PbGaTi6 [P-6m2, No. 187], at 4 GPa by PET-MAD-S 1.6 (machine-learned potential) => volume 16.9 Å³/atom
L12-ordered Fe3Pd by MACE-MPA-0 (machine-learned potential) => volume 13.0 Å³/atom; vs experimental value: volume = 13.91 Å³/atom (diffraction)
AlB3N4 [Imm2, No. 44], at 4 GPa by r2SCAN+D3(BJ)-ATM => volume 9.5 Å³/atom
SnTe2 [Pa-3, No. 205] by rSCAN => volume 36.7 Å³/atom
ordered Sn0.25Ge0.75Se [C2/m, No. 12], biaxially strained by -0.5% in the (001) plane by WC => volume 23.3 Å³/atom
Sn6CuAu5 [P-3m1, No. 164] by SevenNet-l3i5 (machine-learned potential) => volume 23.1 Å³/atom
Al2GaInP4 [P-4m2, No. 115] by PET-OMat-S (machine-learned potential) => volume 22.1 Å³/atom
ordered Ga0.5Al0.5N [P3m1, No. 156], P3m1-ordered, unlike-pair fraction 38% by GGA-PBE => volume 11.2 Å³/atom